Calculated properties

LDA gives AlBN₂ [Pmn2₁] a ΔE_f of -1.4 eV/atom.

r²SCAN predicts that HfZrTi2O8 [Pmm2] (remark: doubtful: it includes the strain energy of another functional's geometry) has a ΔE_f of -3.4 eV/atom.

PBE predicts that the Ir-Pt-Cu compound IrPtCu [P3m1] (remark: doubtful: it includes the strain energy of another functional's geometry) has a ΔE_f of 0.1 eV/atom.

PBE predicts that K₃Cl₂Br [P-6m2] (P-6m2 order with 19% unlike pairs) has a ΔE_f of -1.9 eV/atom.

r²SCAN predicts that InBSbAs [R3m] has a ΔE_f of 0.1 eV/atom.

MACE-MPA-0 (machine-learned potential) gives Ge₅S₄Se [Immm] a ΔE_f of -0.2 eV/atom.

SevenNet-l3i5 (machine-learned potential) predicts that titanium chromium nitride (Ti₄Cr₃N₇) [C2/m] has a ΔE_f of -1.2 eV/atom.

PBE predicts that W2MoGeSi5 [Cm] has a ΔE_f of -0.3 eV/atom.

In experiments on GaSe (P-6m2), the formation enthalpy is -159 kJ/mol (298 K). PET-OMAD-S (machine-learned potential) predicts that δ-GaSe [P6₃mc] (remark: doubtful: it includes the strain energy of another functional's geometry) has a ΔE_f of -0.6 eV/atom.

MACE-MPA-0+D3(BJ) (machine-learned potential) gives indium gallium nitride (In₃GaN₄) [P6₃mc] a ΔE_f of -0.2 eV/atom.

Experiment gives Ni3Al (Pm-3m) a formation enthalpy of -150.8 kJ/mol (298 K). PBEsol gives L12 Ni₃Al a ΔE_f of -0.4 eV/atom.

Experimentally, KTaO3 (perovskite, Pm-3m) has a formation enthalpy of -1408 kJ/mol (powder, calorimetry). LDA gives potassium tantalum oxide (KTaO₃) [Amm2] a ΔE_f of -3.0 eV/atom.